Simulation summary

When a neutral nitrogen self-interstitial (N_{i}) in HfGe2Si3N8 in R-3m (28-atom supercell) is calculated with B3LYP, the calculated largest gap near E_F is 1.577 eV, the calculated HOMO-LUMO energy gap ΔE_HL is 1.577 eV, the total magnetization of the cell is 0.999 μ_B and the largest atomic spin magnetic moment is 0.410 μ_B. We ran HISS on ordered In0.8Ga0.2P0.6Sb0.4 in I-4m2 and found that its calculated largest gap near E_F is 0.827 eV and its calculated HOMO-LUMO energy gap ΔE_HL is 0.827 eV. When a neutral selenium self-interstitial (Se_{i}) in Hf3Se4Te2 in C2/m (27-atom supercell) is calculated with HISS, the calculated largest gap near E_F is 1.018 eV and the calculated HOMO-LUMO energy gap ΔE_HL is 1.018 eV. When a neutral vacant oxygen site (Va_{O}) (next to 2 Ge and 1 Ti) in TiGeO4 in Pmc2_1 (24-atom supercell) is calculated with r2SCAN+rVV10, the calculated largest gap near E_F is 2.231 eV and the calculated HOMO-LUMO energy gap ΔE_HL is 2.231 eV. When CaHfO3 in Imma is calculated with vdW-DF, the calculated largest gap near E_F is 4.186 eV and the calculated HOMO-LUMO energy gap ΔE_HL is 4.186 eV. We ran AM05 on cubic CdS in F-43m and found that its calculated largest gap near E_F is 1.103 eV and its calculated HOMO-LUMO energy gap ΔE_HL is 1.103 eV. When it is measured, the band gap is 2.42 eV (sphalerite, 298 K). When a neutral interstitial hydrogen atom (H_{i}) in Li2PbSnS2Se2 in C2 (32-atom supercell) is calculated with DFT-HSE06, the calculated largest gap near E_F is 1.897 eV and the calculated HOMO-LUMO energy gap ΔE_HL is 0.000 eV. When Li2S in Pnma is calculated with DFT-HSE06, the calculated largest gap near E_F is 4.961 eV and the calculated HOMO-LUMO energy gap ΔE_HL is 4.961 eV. We ran GW (G₀W₀@r2SCAN) on Zn2SiO4-V and found that its calculated largest gap near E_F is 4.667 eV and its calculated HOMO-LUMO energy gap ΔE_HL is 4.667 eV. In the lab, Zn2SiO4 (willemite, R-3) shows a band gap of 5.4 eV. When a neutral vacant selenium site (Va_{Se}) (site 4 of 7) in ordered Cd0.75Zn0.25S0.125Se0.875 in P3m1 (48-atom supercell) is calculated with DFT-HSE06, the calculated largest gap near E_F is 1.768 eV and the calculated HOMO-LUMO energy gap ΔE_HL is 1.768 eV. We ran DD-RSH-CAM on Pb3SnSe2Te2 in R3m and found that its calculated largest gap near E_F is 0.526 eV and its calculated HOMO-LUMO energy gap ΔE_HL is 0.526 eV. We ran MVS on sulfur-site chlorine (Cl_{S}) (site 3 of 3) in Hg6S5Te in C2 (site fraction 1/15) (remark: doubtful) and found that its calculated largest gap near E_F is 0.751 eV. We ran DFT (LDA) on ordered InTe0.375Se0.375S0.25 in Pm and found that its calculated largest gap near E_F is 0.218 eV and its calculated HOMO-LUMO energy gap ΔE_HL is 0.218 eV. When a neutral As vacancy in AlB2PAs2 in Imm2 (30-atom cell) is calculated with DFT-HSE06, the calculated largest gap near E_F is 0.736 eV, the calculated HOMO-LUMO energy gap ΔE_HL is 0.000 eV, the total magnetization of the cell is 1 μ_B and the largest atomic spin magnetic moment is 0.205 μ_B. When Bi2WO6 in P42/mnm is calculated with r2SCAN-L, the calculated largest gap near E_F is 1.675 eV and the calculated HOMO-LUMO energy gap ΔE_HL is 1.675 eV. We ran DFT-HSE06 on chromium-site zinc (Zn_{Cr}) in NaCaCrH6 in F-43m (site fraction 1/4) and found that its calculated largest gap near E_F is 1.891 eV, its calculated HOMO-LUMO energy gap ΔE_HL is 0.000 eV, its total magnetization of the cell is 10 μ_B and its largest atomic spin magnetic moment is 2.276 μ_B. We ran DFT-r2SCAN on a neutral vacant sulfur site (Va_{S}) (site 1 of 2) in ordered Rb0.5K0.5ScS2 in P-6m2 (32-atom supercell) and found that its calculated largest gap near E_F is 2.013 eV and its calculated HOMO-LUMO energy gap ΔE_HL is 0.035 eV. We ran DFT-HSE06 on zinc-site aluminum (Al_{Zn}) (site 1 of 2) in MgCd3Zn2O6 in Pm (site fraction 1/4) and found that its calculated largest gap near E_F is 1.308 eV and its calculated HOMO-LUMO energy gap ΔE_HL is 0.000 eV. When tin-site silicon (Si_{Sn}) in inverse perovskite Ca3SnO (site fraction 1/8) is calculated with DFT-HSE06, the calculated largest gap near E_F is 0.410 eV and the calculated HOMO-LUMO energy gap ΔE_HL is 0.410 eV. When aluminum-site zinc (Zn_{Al}) (site 6 of 6) in Al6N2P3As in Cm (site fraction 1/18) is calculated with DFT (LDA), the calculated largest gap near E_F is 0.307 eV and the calculated HOMO-LUMO energy gap ΔE_HL is 0.000 eV. We ran PBEsol+D3 on a neutral vacant potassium site (Va_{K}) (12-fold site) in K3BiAs6Se12 in P-3 (44-atom supercell) and found that its calculated largest gap near E_F is 1.350 eV and its calculated HOMO-LUMO energy gap ΔE_HL is 0.000 eV. We ran DD-r2SCANH on arsenic-site antimony (Sb_{As}) (next to 1 Al, 1 Ga and 2 In) in InGaAlAs3 in C2 (site fraction 1/18) and found that its calculated largest gap near E_F is 1.370 eV and its calculated HOMO-LUMO energy gap ΔE_HL is 1.370 eV. We ran r2SCANh on a neutral Ga-on-In antisite (site 7 of 7) in In7GaSe6S2 in P3m1 (48-atom cell) and found that its calculated largest gap near E_F is 1.314 eV and its calculated HOMO-LUMO energy gap ΔE_HL is 1.314 eV. We ran PBEsol0 on copper-site silver (Ag_{Cu}) in CaCuPtO4 in Imma (site fraction 1/4) (remark: doubtful: the moment doesn't fit the electron count, so bands are partly filled on this k-mesh) and found that its calculated largest gap near E_F is 1.766 eV, its calculated HOMO-LUMO energy gap ΔE_HL is 0.000 eV, its total magnetization of the cell is 3 μ_B and its largest atomic spin magnetic moment is 0.711 μ_B. We ran EV93 on monoclinic wolframite ScNbO4 and found that its calculated largest gap near E_F is 3.633 eV and its calculated HOMO-LUMO energy gap ΔE_HL is 3.633 eV. Measurements on it find an optical gap of 4.8 eV (from a fit with excitons, not a Tauc plot, at room temperature, by diffuse reflectance, on a powder). When Pt substituting for Hf in cubic Hf3N4 in I-43d (1 in 12) is calculated with PBE0-1/3, the calculated largest gap near E_F is 2.799 eV and the calculated HOMO-LUMO energy gap ΔE_HL is 2.799 eV. Experimentally, undoped Hf3N4 (cubic Th3P4 type, I-43d) has a band gap of 1.8 eV (nearly direct; spectroscopy combined with theory, soft X-ray spectroscopy). When HgZn2S2Se in P3m1 is calculated with DFT-HSE06, the calculated largest gap near E_F is 1.605 eV and the calculated HOMO-LUMO energy gap ΔE_HL is 1.605 eV. We ran sX-LDA on Ca4Ta4SO13 in Pmm2 (middle one of the dopant pairs) and found that its calculated largest gap near E_F is 1.789 eV and its calculated HOMO-LUMO energy gap ΔE_HL is 1.789 eV. We ran DFT-r2SCAN on lithium-site zinc (Zn_{Li}) in LiLuC2O6 in R-3 (site fraction 1/4) and found that its calculated largest gap near E_F is 4.905 eV and its calculated HOMO-LUMO energy gap ΔE_HL is 0.000 eV. We ran r2SCAN0 on calcium-site bismuth (Bi_{Ca}) in CsCaHF2 in P4/mmm (site fraction 1/6) (remark: doubtful) and found that its calculated largest gap near E_F is 2.828 eV. We ran DD-PBE0 on lutetium-site titanium (Ti_{Lu}) in La2LuScO6 in P-6m2 (site fraction 1/4) and found that its calculated largest gap near E_F is 3.387 eV, its calculated HOMO-LUMO energy gap ΔE_HL is 1.908 eV, its total magnetization of the cell is 1 μ_B and its largest atomic spin magnetic moment is 0.079 μ_B. We ran DFT (LDA) on half-Heusler TaCoSn and found that its calculated largest gap near E_F is 1.068 eV and its calculated HOMO-LUMO energy gap ΔE_HL is 1.068 eV.